Computed values

TlFe2Br6Cl2 (P-3) / r2SCAN+U+rVV10 / shortest Fe–Cl bond length: 2.14 Å / shortest Fe–Br bond length: 2.38 Å / shortest Tl–Br bond length: 2.94 Å
terbium osmium iodide Tb6OsI10 (P-1) / r2SCAN+rVV10 / shortest Tb–Os bond length: 2.66 Å / shortest Tb–I bond length: 3.01 Å
PdCrPaO6 (P-31c) / r2SCAN meta-GGA / average QTAIM charge of Pd: 1.38 e / average QTAIM charge of Cr: 1.95 e / average QTAIM charge of Pa: 2.95 e / average QTAIM charge of O: -1.05 e
intermetallic LaYPd2 (Amm2) / r2SCAN meta-GGA / partial DOS of La 5d states at E_F per eV and La atom: 0.77 / partial DOS of La 4f states at E_F per eV and La atom: 0.085 / partial DOS of Y 4d states at E_F per eV and Y atom: 0.81 / partial DOS of Pd 4d states at E_F per eV and Pd atom: 0.092
C14H10BrNO2 (Cc) / r2SCAN+rVV10 / elastic constant C44: 6.5 GPa / elastic constant C55: 5.5 GPa / elastic constant C66: 10.8 GPa / elastic constant C15: 2.6 GPa / elastic constant C25: 0.7 GPa / elastic constant C35: -1.2 GPa
intermetallic Mg2ZrNi (P4mm) / r2SCAN meta-GGA / L* (CIELAB colour): 75 / CIELAB a*: 0.00 / CIE b*: -6 / colour coordinate C* (CIELAB): 6
Pd2InBi (P4/mmm) / r2SCAN meta-GGA / electric field gradient V_zz at Pd: -2.25 ×10²¹ V/m² / η of the EFG at Pd: 0.00 / magnitude of the Pd quadrupole coupling constant: 36.0 MHz / highest ν_NQR(Pd): 10.8 MHz / electric field gradient V_zz at In: 5.89 ×10²¹ V/m² / η of the EFG at In: 0.00
intermetallic LaCu2 (I41/amd) / r2SCAN meta-GGA / average volume per atom: 20.9 Å³ per atom; vs measured: LaCu2 (P6/mmm): volume = 20.81 Å³/atom (diffraction)